Computed values

compound	space group	functional	atomic volume [Å^3/atom]	measured
C2H2N10Rb2	P21/c	r2SCAN+rVV10	12.6	volume = 13.02 Å³/atom (100 K, diffraction)